Calculated properties

Pb3O2(CO3) (Cmc21) by DFT-HSE06 -> calculated bandgap 3.3 eV
CrSBr (P42/mmc, #131) by r2SCAN+rVV10 -> calculated bandgap 0.6 eV; vs experimental value: CrSBr (FeOCl-type layered, Pmmn): band gap 1.54 eV (scanning tunnelling spectroscopy)
Li2BaAg2Bi2 (R-3m, #166) by r2SCAN+rVV10 -> calculated bandgap 0.0 eV
ThMgH6 (R-3m, #166) by DFT-r2SCAN -> calculated bandgap 3.0 eV
4H-PbI2 (P63mc) by rev-vdW-DF2 -> calculated bandgap 2.1 eV; vs experimental value: PbI2 (P63mc): band gap 2.49 eV (nanostructure, 27 nm, 4 K, band-edge exciton photoluminescence peak wavelength)
CaHgIn6 (Fm-3m, #225) by DFT-r2SCAN -> calculated bandgap 0.0 eV
Bi2Ge2TeSe4 (P-3m1, #164) by DFT-HSE06 -> calculated bandgap 1.1 eV
La3N2 (Immm, #71) by DFT-r2SCAN -> calculated bandgap 0.0 eV
Cs2SBr4 (P4/mmm, #123) by DFT-HSE06 -> calculated bandgap 2.8 eV
Na3As (Fm-3m, #225) by DFT-HSE06 -> calculated bandgap 0.9 eV
SrCa6MgPd2 (Fm-3m, #225) by DFT-PBEsol -> calculated bandgap 0.0 eV
PbSnF4 (Pmmn) by r2SCAN+rVV10 -> calculated bandgap 3.8 eV; vs experimental value: PbSnF4 (fluorite, Fm-3m): band gap 3.5 eV (quenched to room temperature)
ordered MoTe1.5Se0.5 (P3m1, #156) by DFT-HSE06 -> calculated bandgap 1.0 eV
CsSrAs (P4/nmm) by r2SCAN+rVV10 -> calculated bandgap 1.5 eV
rhombohedral CsPbF3 by DFT-HSE06 -> calculated bandgap 4.8 eV
TlAuCl4 (C2/c, #15) by DFT-HSE06 -> calculated bandgap 2.4 eV
Na2UO4 (Cmmm) by DFT-HSE06 -> calculated bandgap 4.0 eV
RbMgHF2 (Pmma) by DFT-HSE06 -> calculated bandgap 5.8 eV
cinnabar-type HgTe by DFT-HSE06 -> calculated bandgap 1.2 eV; vs experimental value: HgTe (F-43m): band gap 0.0 eV (300 K)
K2NiF4-type Ba2PbO4 by DD-RSH-CAM with spin-orbit coupling -> calculated bandgap 3.5 eV; vs experimental value: band gap 1.7 eV (tetragonal, powder)
half-Heusler LiMgP (F-43m) by DFT-HSE06 -> calculated bandgap 2.2 eV; vs experimental value: optical gap 2.43 eV (taken as a direct gap, at an unstated temperature)
Ba2OTe (P4/nmm) by DFT-r2SCAN -> calculated bandgap 2.2 eV; vs experimental value: optical gap 2.93 eV (for light polarised perpendicular to c, at an unstated temperature, by optical absorption, on a thin flake of a single crystal)
SnClF (Pnma, #62) by DFT-HSE06 -> calculated bandgap 4.2 eV
NaLiZnS2 (P3m1) by evGW0 -> calculated bandgap 4.1 eV; vs experimental value: NaLiZnS2 (alloy, P-3m1): band gap 3.41 eV (UV-Vis transmission)
LiGaGe (P63mc, #186) by DFT-r2SCAN -> calculated bandgap 0.0 eV
Ac2TiGe2O9 (I222), start: r²SCAN by GW (G0W0@r2SCAN) -> calculated bandgap 3.8 eV
Na4CuAgSb2 (C2/m, #12) by DFT-HSE06 -> calculated bandgap 1.0 eV
Sr2Hg2U3O12 (P-3m1, #164) by DFT-HSE06 -> calculated bandgap 2.7 eV
LaAuAl3 (I4mm, #107) by DFT-r2SCAN -> calculated bandgap 0.0 eV; vs experimental value: band gap 0 eV (a metal, no gap)
V2Mo2Os (R-3m) by DFT-r2SCAN -> calculated bandgap 0.0 eV
KBH4 (F-43m, #216) by DFT-PBEsol -> calculated bandgap 6.2 eV
Hg2UO4 (P2/m, #10) by r2SCAN+rVV10 -> calculated bandgap 1.9 eV